Calculated properties

* SnGeO4 (Cmmm): WC V/N 11 Å³ per atom
* Cu$_2$C$_2$N$_2$SeS (P3m1), SL with (m, n) = (2, 2): MACE-MPA-0 (machine-learned potential) V/N 19 Å³ per atom
* WMoAs2Br2 (P3m1): rev-vdW-DF2 V/N 21 Å³ per atom
* K$_2$ZnCdF$_6$ (potassium zinc cadmium fluoride) (P4/mmm), SL with (m, n) = (2, 2): SevenNet-0 (machine-learned potential) V/N 16 Å³ per atom
* Ga2TeSSe (Cc): PBEsol V/N 28 Å³ per atom
* DyCo2BC (No. 107): PBEsol V/N 11 Å³ per atom
* WS$_2$ (tungsten sulfide) (R$\bar{3}$m): rev-vdW-DF2 V/N 18 Å³ per atom [expt.: WS2 (R3m): volume 17.74 Å³/atom (diffraction)]
* AlGaN$_2$ (aluminum gallium nitride) (P3m1), SL with (m, n) = (2, 2): LDA V/N 11 Å³ per atom
* HfZrNi$_4$Si$_4$ (hafnium zirconium nickel silicide) (Cmme), SL with (m, n) = (2, 2): PBEsol V/N 13 Å³ per atom
* Sr2MnZnO2SeS (P3m1), 2 + 2 superlattice: r2SCAN V/N 20 Å³ per atom
* SrPtSn2Ge (I4mm): HSEsol V/N 23 Å³ per atom
* Y$_{10}$CP (R$\bar{3}$m), SL with (m, n) = (2, 2): SevenNet-0 (machine-learned potential) V/N 29 Å³ per atom
* KEuO$_2$ (potassium europium oxide) (R$\bar{3}$m): r2SCAN V/N 17 Å³ per atom
* SrCaMo$_2$O$_8$ (strontium calcium molybdenum oxide) (I$\bar{4}$), SL with (m, n) = (1, 1): r2SCAN V/N 14 Å³ per atom
* SrCaCo$_4$Ga$_4$ intermetallic (P2/c), SL with (m, n) = (2, 2): r2SCAN+rVV10 V/N 17 Å³ per atom
* rock-salt ZrN: HSE06 V/N 12 Å³ per atom [expt.: volume 11.99 Å³/atom (diffraction)]